DFT results

Within HSE06 hybrid DFT, Au incorporated on the Ag sublattice in Ni-Ag-Cu-In compound NiAgCu₂In₂ (space group P3m1) (1-in-6 replacement) is found to have a density of states within about 0.4 eV of the Fermi energy of 0.256 states/eV per atom.

Within HSE06 hybrid DFT, Cu2HgSnSe3S (space group Cm) is found to have a cell volume per atom of 24.0 Å^3/atom.

rubidium manganese iodide (Rb₂MnI₆) (space group Fm3̄m) was studied in DFT (PBEsol) (remark: without LO-TO splitting), where its highest Γ-point phonon frequency equals 211 cm-1.

Within WC, a (101̄0) slab of Zr-V-Pt compound Zr₂V₃Pt (space group P6₃/mmc) (4.4 Å thin film) (remark: doubtful: it includes the strain energy of another functional's geometry) is found to have a surface formation energy of 2.59 J m⁻².

Within HISS, a (010) slab of Ag-Al compound Ag₂Al (space group Cm) (8.7 Å thin film) (remark: doubtful) is found to have a density of states within about 0.2 eV of the Fermi energy of 0.252 states/eV per atom.

chalcopyrite cadmium germanium phosphide was studied in DFT-LDA, where its calculated energy band gap equals 0.86 eV. Experiment gives CdGeP2 (I-42d) a band gap of 1.8 eV.

the Ta-V-Pd compound Ta₃V₂Pd (space group Cmmm) was studied in MACE-MPA-0 (machine-learned potential), where its VRH shear modulus G equals 59.05 GPa, its isotropic Young's modulus in the Voigt–Reuss–Hill (VRH) scheme equals 160.3 GPa, its highest Γ-point phonon frequency of the simulation cell equals 188.2 cm-1, its energy of mixing ΔE_mix (reference states: V₅Pd and Ta₅Pd, both in space group Cmmm) equals -6.025 meV per atom, its Hill-averaged Poisson ratio equals 0.357 and its polycrystalline longitudinal sound velocity equals 4.533 km/s.

Within r2SCAN meta-GGA, GaAl₃P₂Sb₂ (space group Cm) (remark: doubtful: two programs disagree under PBEsol) is found to have a conduction-band effective mass of 0.33 m₀.